[DFT-PBE] ordered WSe1.5Te0.5, nanosheet, uniaxially strained in-plane by +0.75%, normal to a shortest lattice vector: lattice constant a = 3.375 Å, lattice constant b = 5.886 Å, mean distance to the nearest neighbour = 2.582 Å, height between the outermost atoms = 3.563 Å, shortest distance from W to its first shell of neighbours = 2.549 Å, longest distance from W to its first shell of neighbours = 2.738 Å
[SCAN] MgAl intermetallic (space group P-6m2) (remark: doubtful: the k-mesh, or the interpolation on it, may be too coarse): density of states within about 0.2 eV of the Fermi level = 0.449 states/eV per atom, mean Fermi velocity = 11.41 10⁵ m/s
[DFT-PBEsol] YSc4N5 (space group C2/m) (remark: without LO-TO splitting): highest zone-center phonon frequency = 613 cm⁻¹
[DFT-PBE] ordered In0.5Al0.5P (space group P-4m2), +1% [110] uniaxial strain, lateral dimensions fixed: calculated smallest direct gap = 1.499 eV [experiment: In0.5Al0.5P (alloy, F-43m): smallest direct gap = 2.69 eV (film, 5 K)]